DFT results

Formula, Space group, System, Theory, Remark, Result, experiment
ZnCdSn2O6, R3, -, HSE06, -, theoretical energy band gap 2.98 eV, -
Hf4TiC2N3, "R3m, rhombohedral", -, PBEsol, -, mean atomic volume 11.4 Å^3/atom, -
RuSi2 (ruthenium silicide), "Fm-3m, cubic", -, LDA, -, mean atomic volume 14.7 Å^3/atom, -
Tl2ZnTiS4 (thallium zinc titanium sulfide), "C2/m, monoclinic", -, PBE, -, a-axis lattice constant 14.86 angstrom; lattice parameter b 3.609 angstrom; c lattice constant 6.708 angstrom; calculated density 6.049 g/cm^3; mean nearest-neighbour (NN) spacing 2.590 angstrom; conventional unit cell angle β 97.08 degrees, -
B2 ZnAu, "Pm-3m, cubic", -, PBEsol, -, formation energy from the elements -0.24 eV atom⁻¹, formation enthalpy = -46.1 kJ/mol (298 K)
MgCdGa4O8 (magnesium cadmium gallium oxide), "F-43m, cubic", (001) in-plane biaxial strain of -1%, SevenNet-0+D3(BJ) (machine-learned potential), -, elastic strain energy 1.048 meV/atom; half-trace of the in-plane stress tensor (compression negative) -1.504 GPa, -
Si2Sb2O, I4/mmm, -, PBE, -, mean atomic volume 27.3 Å^3/atom, -
ZrPt6Si6 (zirconium platinum silicide), "P6/mmm, hexagonal", pressurized to 10 GPa, PBEsol, -, a-axis lattice constant 5.355 angstrom; c lattice constant 7.672 angstrom; calculated density 12.46 g/cm^3; mean nearest-neighbour (NN) spacing 2.461 angstrom; mean bond length between the Zr site and its 2 nearest neighbours 2.649 angstrom, -
Pb2SeTe, "R-3m, rhombohedral", -, PET-MAD-S 1.6 (machine-learned potential), -, mean atomic volume 32.4 Å^3/atom, -
β-Y2Si2O7, C2/m, -0.8% biaxial strain in the (100) plane, PBE, -, electron effective mass 0.53 m0, -
PAs, R3m, -, r2SCAN, -, mean atomic volume 19.7 Å^3/atom, -
Hf3N4, I-43d, -, PBEsol, without LO-TO splitting, ω_max(Γ) 786 cm⁻¹, -
stishovite (silicon dioxide), -, shear strain of +4.5% between the [001] and [110] directions, GW (G0W0@LDA), -, theoretical energy band gap 8.21 eV, "unstrained SiO2 (P42/mnm): optical gap = 8.75 eV (single crystal, 290 K, optical absorption threshold)"
ruthenium(VIII) oxide (RuO4), "C2/c, monoclinic", pressurized to 2 GPa, r2SCAN+D3(BJ), -, largest O–ligand distance in the first coordination shell 1.687 angstrom; relative volume variation -8.532 %, -
PbSnSSe, Pmm2, -4.5% uniaxial strain along [001], LDA, -, elastic strain energy 8.450 meV/atom; uniaxial stress σ (positive in tension) -2.424 GPa, -
KNaPt4Se3S3, "Cm, monoclinic", (001) in-plane biaxial strain of -1.6%, PBE, -, largest Na–ligand distance in the first coordination shell 3.139 angstrom; out-of-plane strain ε⊥ for the (001) orientation 1.709 %, -